## cubic Cs2LiTlCl6 (space group Fm-3m, cubic), +1.5% biaxial strain in the (001) plane
r²SCAN+D3(BJ)-ATM results
calculated smallest direct gap: 2.027 eV

## rhombohedral CsRbK2ZnSb2 (space group R3m, rhombohedral)
DFT (LDA) results
volume: 43.4 Å³ per atom

## LuZn3InO6 (space group R3m)
DFT-r2SCAN results
static permittivity: 15.0

## β-tellurium(VI) oxide, -1% biaxial strain in the (0001) plane
DFT-PBEsol results
calculated smallest direct gap: 1.367 eV

## monoclinic Ti3NbAl4 (space group C2, monoclinic)
MACE-MPA-0 (machine-learned potential) results
energy of formation: -0.34 eV per atom

## trigonal Sn2GeSi5 (space group P3m1, trigonal)
PET-OMat-S (machine-learned potential) results
elastic constant C44: 36.23 GPa
Poisson's ratio (Hill average): 0.237
Vickers hardness (empirical estimate): 6.144 GPa
longitudinal speed of sound in a polycrystal: 5.551 km/s
transverse speed of sound in a polycrystal: 3.260 km/s
elastic Debye temperature: 370.8 K

## orthorhombic platinum monogermanide (space group Imm2, orthorhombic)
DFT-r2SCAN results
volume: 19.0 Å³ per atom
experimental value: PtGe (Pnma): volume = 16.14 Å³/atom (diffraction)

## AgGaGeSeS3 (space group P1), on the lattice of NaGaGeSeS3
r²SCANh results
calculated smallest direct gap: 2.685 eV

## zincblende magnesium telluride, +1.6% biaxial strain in the (001) plane
rMGGAC results
calculated band gap: 3.54 eV
experimental value: unstrained MgTe (F-43m): band gap = 3.5 eV (quoted in the Experimental column of Table 1)

## trigonal RbCdYF6 (space group P312, trigonal)
DFT-PBEsol results
lowest optical phonon at the zone centre (negative if imaginary): 64.42 cm⁻¹
mean electronic relative permittivity: 2.064
long-wavelength refractive index (mean over directions): 1.437
birefringence (extraordinary less ordinary index): -0.070

## LaIn2O4I (space group P4/mmm)
AM05 results
energy of formation: -1.80 eV per atom

## rhombohedral double perovskite Ba2BiSbO6
DFT-PBEsol results
volume: 15.6 Å³ per atom
experimental value: volume = 15.66 Å³/atom (diffraction)